First-principles data

orthorhombic Fe5CoPd4 [Cmmm, #65] was studied in MACE-MPA-0 (machine-learned potential), where its formation energy equals -0.02 eV/atom.

tetragonal Ta4Ir5Bi5 [I-4, #82] (at the lattice parameters of Ta4Ir5Sb5) was studied in HSE06, where its mean distance to the nearest neighbour equals 2.588 Å and its mean distance from the Bi site to its first shell of neighbours equals 2.915 Å.

tetragonal Fe2AgSe2 [I4/mmm, #139] was studied in HSE06, where its theoretical band gap equals 0.00 eV.

Within HSE06, TiRh2Al [Fm-3m] (on the lattice of TiCo2Al) is found to have a theoretical band gap of 0.00 eV.

In the lab, C6H12N2O4 (P-1) at ambient pressure shows a volume of 8.17 Å³/atom (120 K, diffraction). Within rVV10, triclinic C6H12N2O4 [P-1, #2] (at 2 GPa) is found to have a volume of 7.5 Å³/atom.

tetragonal Na3MoO4 [I-42m, #121] (at the lattice parameters of Na3CrO4) was studied in LAK, where its magnetic moment equals 0.12 μB/atom.

Within BLYP, rhombohedral PdAuSn6 [R-3, #148] is found to have a density of states within about 0.2 eV of the Fermi level of 0.448 states/eV per atom.

Within GFN1-xTB (tight binding), cubic Rh7Al [Fm-3m, #225] (under biaxial strain of -0.75% in the (001) plane) is found to have a volume of 13.4 Å³/atom.

rhombohedral FrCrTe2 [R-3m, #166] was studied in HSE06, where its formation energy equals -0.74 eV/atom.

Within optB88-vdW, tetragonal Li2InGaSe4 [I-42m, #121] is found to have an electron effective mass of 0.13 m_e.

Within PBEsol, monoclinic Al6AsN5 [Cm, #8] is found to have a volume of 12.0 Å³/atom.

Within PBEsol, cubic TiTaW4 [F-43m, #216] is found to have a density of states within about 0.2 eV of the Fermi level of 0.534 states/eV per atom.

orthorhombic CuSn2Te3 [Immm, #71] was studied in r2SCAN, where its density of states within about 0.2 eV of the Fermi level equals 0.375 states/eV per atom.

tetragonal Ti6Fe2Co3Ir [I4mm, #107] (under biaxial strain of -4.5% in the (110) plane) was studied in PBEsol+DMFT, where its largest lasting moment of a d shell in the paramagnet equals 0.437 μB, its largest instantaneous moment of a d shell equals 1.691 μB and its mass enhancement of the quasiparticles equals 1.436.

Within PBEsol, monoclinic Ge2ZrTiO6 [Pm, #6] is found to have a volume of 13.2 Å³/atom.

In experiments on LaTiO3 (Pnma), the volume is 12.52 Å³/atom (diffraction). orthorhombic LaTiO3 [Pnma, #62] was studied in PET-OMAD-S (machine-learned potential), where its volume equals 12.3 Å³/atom.